Simulation summary

wurtzite CdTe in P63mc, neutral Cd vacancy, 36-atom cell; revPBE+D3(BJ); net spin moment of the cell: 0.000 μB; largest spin moment on one atom: 0.000 μB
magnesium zinc selenide MgZnSe2 in R3m, (11-20)-oriented surface, 6.1 Å thick layer; RPBE (remark: doubtful: it includes the strain energy of another functional's geometry); surface energy: 0.30 J/m2
Zn2SeTe in P3m1; LDA; energy of formation: -0.49 eV/atom
MnSSe in P2/m, sheet, 2-layer-thick film; LDA; cleavage energy: 0.38 J/m2
delta-TiH2; PET-MAD-S 1.6 (machine-learned potential); volume: 7.2 Å³/atom; vs measured: volume = 7.25 Å³/atom (diffraction)
TaNb3O8 in Cmmm; MACE-MPA-0 (machine-learned potential); volume: 12.2 Å³/atom
VWN2 in P-6m2, O substituting for N, 25% O; PBE; density of states within about 0.4 eV of the Fermi level: 0.389 states/eV per atom
Si3GeSn2 in Imm2; PBEsol; volume: 24.8 Å³/atom